Calculations on SiSn [Fmmm, #69] (-3.6% biaxial (010) strain at constant perpendicular cell length) with GFN1-xTB (tight binding) (remark: doubtful: it relaxed to a cell whose proportions differ from the given one's by over 8%) yield an E(ε) − E(0) of 37.15 meV atom⁻¹ and an average in-plane normal stress (+ tensile, − compressive) of -6.521 GPa.
With PBE+D3(BJ), we obtain for TaPF [P3m1] (-1% uniaxial strain along [1-100]) a V/N of 16 A^3/atom.
With PBEsol, we obtain for BaSrTiHfO6 [I-4] a theoretical lowest direct bandgap of 2.559 eV.
With MACE-MPA-0 (machine-learned potential), we obtain for LaScAl2O6 [I-42m] a lowest ω_opt(Γ) (< 0 if imaginary) of -223.7 cm^-1.
Calculations on AgCu₂In [P4/mmm, #123] with PBE yield a density of states N(E) averaged over approximately E_F ± 0.2 eV of 0.283 states/eV per atom, a Voigt–Reuss–Hill shear modulus of 25.25 GPa, a polycrystalline Young's modulus (Hill) of 69.84 GPa, a Voigt-Reuss-Hill Poisson ratio ν_VRH of 0.383, a polycrystalline P-wave velocity of 3.823 km s⁻¹ and a S-wave velocity of the polycrystalline material of 1.664 km s⁻¹.
With rev-vdW-DF2, we obtain for WC-type tungsten mononitride a density of states N(E) averaged over approximately E_F ± 0.2 eV of 0.519 states/eV per atom and a mean Fermi velocity ⟨v_F⟩ of 7.027 10⁵ m/s.
Calculations on PdPtS₂ [P-3m1, #164] with PBEsol yield a V/N of 16 A^3/atom.
Calculations on YIn2GaO6 [R3] with PBE yield a V/N of 13 A^3/atom.
Calculations on AgBeSb [P63mc] with PET-MAD-S 1.6 (machine-learned potential) yield a c44 of 16.13 GPa, a Voigt-Reuss-Hill Poisson ratio ν_VRH of 0.355, a polycrystalline P-wave velocity of 3.459 km s⁻¹, a S-wave velocity of the polycrystalline material of 1.640 km s⁻¹ and a Debye temperature Θ_D from the average sound velocity of 202.6 K.
With PBEsol, we obtain for Zn8Se7Te [R3m] (+1.5% uniaxial strain along [0001]) an a-axis lattice constant of 4.012 Å, a unit cell dimension c of 80.06 Å, a mass per unit volume of 5.372 g/cm3, a mean nearest-neighbour distance of 2.463 Å, a distance from selenium to the closest atom in its first coordination shell of 2.441 Å and a longest center-to-vertex distance in the Se coordination polyhedron of 2.461 Å.
With PBE, we obtain for cubic potassium fluorosilicate a V/N of 16 A^3/atom. In the lab, K2SiF6 (Fm-3m) shows a volume of 14.47 Å³/atom (diffraction).
Calculations on Ga₄PAs₃ [Pmm2, #25] with HSE06 yield a theoretical lowest direct bandgap of 1.364 eV. As measured, Ga4PAs3 (alloy, F-43m) has a band gap of 1.72 eV (film, photoluminescence).
Calculations on BST50 [P4/mmm, #123] with r2SCAN yield a V/N of 12 A^3/atom.
With SCAN, we obtain for BaSr₂Ru₃O₉ [P4/mmm, #123] a density of states N(E) averaged over approximately E_F ± 0.4 eV of 0.277 states/eV per atom, a spin polarization P close to the Fermi level of -63.43 % and a maximum local spin moment of 1.416 μB.
With PBE, we obtain for AlGa₃Sb₄ [P-43m, #215] (+1.2% strain applied along the [111] axis) an a-axis lattice constant of 6.236 Å, a mass per unit volume of 4.952 g/cm3, a mean nearest-neighbour distance of 2.697 Å, a distance from antimony to the closest atom in its first coordination shell of 2.696 Å, a longest center-to-vertex distance in the Sb coordination polyhedron of 2.713 Å and a mean ε_trans of -0.176 %.
With PET-OMat-S (machine-learned potential), we obtain for Nb₂AsP [Imm2, #44] (-0.75% strain applied along the [001] axis) a V/N of 17 A^3/atom.